Simulation summary

crystal, symmetry, functional, result, observed
hematophanite (Pb4Fe3O8Cl), -, GGA-PBEsol, cell volume per atom 14.1 Å^3/atom, Pb4Fe3O8Cl (P4mm): volume 14.70 Å³/atom (diffraction)
CoB, I41/amd, LDA, average DOS within approximately ±0.2 eV of the Fermi level 0.724 states/eV per atom, -